Simulation summary

Compound	Space group	Case	Functional	Volume per atom [Å³/atom]	observed
SiCl2F3I	Cmce	at 1 GPa	r²SCAN+D3(BJ)	21.0	-
Cd4MgHgSe4Te2	Pmm2	at 6 GPa	LDA	26.5	-
orthorhombic C₃Si	#51	under biaxial strain of +1.5% in the (001) plane	PBEsol	8.2	-
orthorhombic PdPtRhZr	#47	-	PBEsol	15.4	-
orthorhombic CrMo₆Ti	#65	-	SevenNet-0 (machine-learned potential)	15.5	-
TiSiGe	Fdd2	+1% uniaxial strain along [100]	r2SCAN	15.0	-
triclinic C₁₂H₁₄Cl₂N₂O₈	#2	P = 3 GPa	rVV10	8.8	C12H14Cl2N2O8 (P-1) at ambient pressure: volume = 10.17 Å³/atom (120 K, diffraction)
SmYCo	Immm	-0.5% biaxial strain in the (100) plane	MACE-MPA-0 (machine-learned potential)	25.0	-
orthorhombic Al₂AsB₂Sb₃	#42	-	BLYP	24.0	-
cubic antiperovskite OSnSr₃	-	-	AM05	26.8	-
monoclinic C₈NbSi₂Ti₄V	#6	-	PBEsol	12.1	-
tetragonal Au₆MgPd	#139	-	r2SCAN	17.1	-